La₂Cu₂GeSi [No. 99] / PBEsol / ρ(300 K): 64.8 μΩ·cm
YMo2Al4 [I4/mmm] / PBEsol / ρ(300 K): 23.8 μΩ·cm
LaZn₃Al [No. 107] / r2SCAN / ρ(300 K): 18.5 μΩ·cm
BaPtZnIn [No. 160] / PBEsol / ρ(300 K): 32.0 μΩ·cm
Au₂AgZn [No. 123] / r2SCAN / ρ(300 K): 5.4 μΩ·cm
Pd₅In₂Cu [No. 139] / PBEsol / ρ(300 K): 9.6 μΩ·cm
Heusler LuPd₂Sn, +0.75% shear, axes [001] and [110] / PBEsol / ρ(300 K): 42.6 μΩ·cm; vs lab value: unstrained LuPd2Sn (Fm-3m): resistivity = 64.4 μΩ cm (polycrystal, 300 K, ac van der Pauw four-probe)
Ti4N2PSe [P-6m2] / r2SCAN / ρ(300 K): 24.3 μΩ·cm